Al3CrO6 (R3) was studied in r²SCAN, where its maximum magnetic moment on an individual atom equals 2.40 Bohr magnetons, its magnetization equals 0.00 T and its lowest energy among non-FM spin configurations, referenced to FM equals -2 meV per magnetic atom.
V2Mn3Fe4Si3 (Imm2, No. 44) was studied in r²SCAN, where its maximum magnetic moment on an individual atom equals 2.71 Bohr magnetons, its magnetization equals 0.27 T, its abs(P(EF)) equals 98 % and its lowest energy among non-FM spin configurations, referenced to FM equals 9 meV per magnetic atom.
Within r²SCAN, Y2InN (Cmcm, No. 63) (remark: the magnetic order is undecided) is found to have a maximum magnetic moment on an individual atom of 0.09 Bohr magnetons, a magnetization of 0.09 T and an abs(P(EF)) of 4 %.
Nd9Th (R-3m, No. 166) was studied in r2SCAN+rVV10 (remark: 4f moments left out), where its maximum magnetic moment on an individual atom equals 0.26 Bohr magnetons, its magnetization equals 0.00 T, its abs(P(EF)) equals 0.00 % and its lowest energy among non-FM spin configurations, referenced to FM equals -41 meV per magnetic atom.
Within r²SCAN, Be3CoS4 (P-43m, No. 215) is found to have a maximum magnetic moment on an individual atom of 2.28 Bohr magnetons, a magnetization of 0.00 T and a lowest energy among non-FM spin configurations, referenced to FM of -29 meV per magnetic atom.
Within r2SCAN+U, YTiO3 (P-1, No. 2) is found to have a maximum magnetic moment on an individual atom of 0.46 Bohr magnetons and a magnetization of 0.00 T. When YTiO3 (Pnma) is measured, the ordered moment is 0.753 μB (for Ti, the component along the 7.6 Å axis, at 2 K, by neutron diffraction, on a powder). When YTiO3 (phase not stated) is measured, the saturation moment per atom is 0.168 μB (4.2 K, b and c are easy axes, magnetization).
Ta3Cu (Pm-3n) was studied in r²SCAN, where its maximum magnetic moment on an individual atom equals 0.09 Bohr magnetons, its magnetization equals 0.10 T and its abs(P(EF)) equals 15 %.
CrNi (P4/mmm, No. 123) was studied in r²SCAN, where its maximum magnetic moment on an individual atom equals 2.60 Bohr magnetons, its magnetization equals 0.09 T and its abs(P(EF)) equals 9 %.
Within r²SCAN, SrAlO3 (Pm-3m, No. 221) is found to have a maximum magnetic moment on an individual atom of 0.31 Bohr magnetons, a magnetization of 0.21 T, an abs(P(EF)) of 100 % and a lowest energy among non-FM spin configurations, referenced to FM of 18 meV per magnetic atom.
Li2BaY2ZrTe5 (P3m1) was studied in r²SCAN, where its maximum magnetic moment on an individual atom equals 0.91 Bohr magnetons, its magnetization equals 0.00 T, its abs(P(EF)) equals 0.00 % and its lowest energy among non-FM spin configurations, referenced to FM equals -62.7 meV per magnetic atom.
LiTlFe4O8 (F-43m, No. 216) was studied in r2SCAN+U, where its maximum magnetic moment on an individual atom equals 3.99 Bohr magnetons, its magnetization equals 0.00 T and its lowest energy among non-FM spin configurations, referenced to FM equals -24 meV per magnetic atom.
Within r²SCAN, La5Ir2B6 (R-3m, No. 166) (remark: the magnetic order is undecided) is found to have a maximum magnetic moment on an individual atom of 0.04 Bohr magnetons, a magnetization of 0.02 T and an abs(P(EF)) of 39 %.